We ran DFT (PBEsol) on TiSi₃C₄ in No. 25 and found that its lattice parameter a is 3.126 Å, its unit-cell edge length b is 6.320 Å and its c is 4.463 Å. We ran DFT (PBE) on Te substituting for Sb (site 2 of 4) in InGa3Sb4 in R3m (1 in 16) and found that its lattice parameter a is 4.502 Å, its c is 43.77 Å, its average distance from the impurity site to the 4 nearest atoms is 2.830 Å and its ΔV_atom/V_atom is 1.198 %. When Ni2ZnGa in P4/mmm is calculated with DFT (PBEsol), the lattice parameter a is 2.858 Å, the c is 5.724 Å, the density ρ is 8.970 g/cm^3, the average nearest-neighbour interatomic distance is 2.466 Å and the minimum atomic pair distance r_min is 2.457 Å. When Ti substituting for W (next to 10 Si) in W3MoGeSi7 in Amm2 (1 in 6) is calculated with DFT (PBE), the lattice parameter a is 3.239 Å, the unit-cell edge length b is 6.486 Å, the c is 15.90 Å, the average distance from the impurity site to the 10 nearest atoms is 2.628 Å and the ΔV_atom/V_atom is 0.358 %. We ran DFT (r2SCAN) on an Y_Mg center in MgZn₂O₃ in No. 25 (1/8 substitution) and found that its lattice parameter a is 3.269 Å, its unit-cell edge length b is 9.771 Å, its c is 4.543 Å, its average distance from the impurity site to the 4 nearest atoms is 2.136 Å and its ΔV_atom/V_atom is 2.459 %. When a Cl_Te center in a sheet of WSeTe (1/12 substitution) is calculated with DFT (PBE), the lattice parameter a is 3.424 Å, the thickness d from the bottommost to the topmost atom is 3.592 Å, the average distance from the impurity site to the 3 nearest atoms is 2.486 Å and the relative change in area per atom is -0.753 %. When Sr₃CrN₃ in No. 176 is calculated with DFT (PBE), the lattice parameter a is 7.822 Å, the c is 5.243 Å, the density ρ is 4.266 g/cm^3, the average nearest-neighbour interatomic distance is 2.133 Å and the minimum atomic pair distance r_min is 1.726 Å. Experiment gives it a = 7.724, c = 5.249 Å (single crystal, single-crystal X-ray diffraction). We ran DFT (r2SCAN) on Ru3Rh in P-6m2 and found that its lattice parameter a is 2.704 Å and its c is 8.565 Å. When rutile MoO₂ is calculated with DFT (PBE), the lattice parameter a is 4.670 Å, the c is 3.200 Å, the density ρ is 6.087 g/cm^3, the average nearest-neighbour interatomic distance is 2.013 Å and the minimum atomic pair distance r_min is 2.013 Å. Experiment gives MoO2 (P42/mnm) a = 4.847, c = 2.814 Å (diffraction). Experiment gives MoO2 (rutile-type) a density of 6.47 g/cm³. We ran DFT (PBEsol) on LiOsO₃ in No. 167 and found that its lattice parameter a is 5.112 Å, its c is 13.02 Å, its density ρ is 8.291 g/cm^3, its average nearest-neighbour interatomic distance is 1.911 Å and its mean interatomic distance between osmium and its 6 nearest neighbouring atoms is 1.945 Å. Experimentally, LiOsO3 (R-3c) has a = 5.07, c = 13.224 Å (centrosymmetric R-3c, 300 K, neutron diffraction). When WP₂ in No. 12 is calculated with DFT (PBE), the lattice parameter a is 8.528 Å, the unit-cell edge length b is 3.190 Å, the c is 7.507 Å, the density ρ is 9.162 g/cm^3, the average nearest-neighbour interatomic distance is 2.397 Å and the β (conventional cell) is 119.2 deg. Measurements on WP2 (C2/m) find a = 8.49, b = 3.162, c = 7.456 Å (alpha, monoclinic OsGe2-type, single crystal, single-crystal X-ray diffraction, on the paper's own axes) and a density of 9.3 g/cm³ (α). When zinc-blende BeS in No. 216 is calculated with DFT (PBEsol), the lattice parameter a is 4.841 Å, the density ρ is 2.405 g/cm^3, the average nearest-neighbour interatomic distance is 2.096 Å and the mean interatomic distance between sulfur and its 4 nearest neighbouring atoms is 2.096 Å. In experiments on it, a = 4.85 Å (zincblende, 298 K) and the density is 2.36 g/cm³ (cubic, 298 K). When TaRhTe₄ in No. 31 is calculated with PBE+D3(BJ), the lattice parameter a is 3.741 Å, the unit-cell edge length b is 12.55 Å, the c is 12.84 Å, the density ρ is 8.753 g/cm^3, the average nearest-neighbour interatomic distance is 2.692 Å and the mean interlayer d-spacing is 6.419 Å. Experiment gives TaRhTe4 (Pmn21) a = 3.757, b = 12.548, c = 13.166 Å (powder XRD, on the paper's own axes). We ran DFT (r2SCAN) on an In_Pd center in SrPd₂As₂ in No. 123 (x_In = 12.5%) and found that its lattice parameter a is 4.234 Å, its c is 5.905 Å, its average distance from the impurity site to the 4 nearest atoms is 2.743 Å and its ΔV_atom/V_atom is 4.480 %. We ran PBE+D3(BJ) on a Sb_Sn center in SnPtS₂Se₂ in No. 6 (1/4 substitution) and found that its lattice parameter a is 5.333 Å, its unit-cell edge length b is 3.727 Å, its c is 6.404 Å, its average distance from the impurity site to the 6 nearest atoms is 2.679 Å and its ΔV_atom/V_atom is -0.608 %. We ran DFT (PBEsol) on TaRu in No. 166 and found that its lattice parameter a is 2.914 Å, its c is 12.84 Å, its density ρ is 14.88 g/cm^3, its average nearest-neighbour interatomic distance is 2.722 Å and its minimum atomic pair distance r_min is 2.722 Å. Experimentally, TaRu (L1_0, P4/mmm) has a density of 14.83 g/cm³. We ran DFT (r2SCAN) on a Mg_Al center (site 1 of 2) in Hg₃Al₂S₆ in No. 146 (1/6 substitution) and found that its lattice parameter a is 6.967 Å, its c is 19.27 Å, its average distance from the impurity site to the 4 nearest atoms is 2.471 Å and its ΔV_atom/V_atom is -0.037 %. We ran DFT (PBEsol) on LaCu₂Si₂ in No. 139 and found that its lattice parameter a is 4.115 Å and its c is 9.807 Å. In the lab, it shows a = 4.152, c = 9.932 Å (ThCr2Si2 type, powder, 300 K, X-ray diffraction). We ran DFT (PBEsol) on a Ge_Si center (site 1 of 2) in SiO₂ in No. 19 (1/8 substitution) and found that its lattice parameter a is 7.042 Å, its unit-cell edge length b is 7.143 Å, its c is 7.138 Å, its average distance from the impurity site to the 4 nearest atoms is 1.739 Å and its ΔV_atom/V_atom is 0.295 %. When vulcanite (CuTe) is calculated with PBE+D3(BJ), the lattice parameter a is 3.131 Å, the unit-cell edge length b is 3.998 Å, the c is 6.783 Å, the density ρ is 7.476 g/cm^3, the average nearest-neighbour interatomic distance is 2.586 Å and the mean interlayer d-spacing is 6.783 Å. In the lab, it shows a = 3.15 Å (powder X-ray diffraction, on the paper's own axes) and a density of 7.1 g/cm³ (vulcanite, calculated from X-ray cell). When NaBiS₂ in No. 166 is calculated with DFT (PBE), the lattice parameter a is 4.068 Å, the c is 20.44 Å, the density ρ is 5.035 g/cm^3, the average nearest-neighbour interatomic distance is 2.877 Å and the minimum atomic pair distance r_min is 2.853 Å. When a Ta_Sc center in B2 ScAl in No. 221 (1/16 substitution) is calculated with DFT (PBEsol), the lattice parameter a is 3.334 Å, the average distance from the impurity site to the 8 nearest atoms is 2.842 Å and the ΔV_atom/V_atom is -1.050 %. We ran DFT (PBEsol) on R-Nb₂O₅ and found that its lattice parameter a is 12.79 Å, its unit-cell edge length b is 3.809 Å, its c is 3.971 Å, its density ρ is 4.562 g/cm^3, its average nearest-neighbour interatomic distance is 1.842 Å and its β (conventional cell) is 90.74 deg. When Nb2O5 (phase not stated) is measured, the density is 4.47 g/cm³. We ran DFT (PBE) on beta-MoGe2 in I4/mmm and found that its lattice parameter a is 3.334 Å and its c is 8.284 Å. Measurements on it find a = 3.313, c = 8.195 Å (β, X-ray diffraction).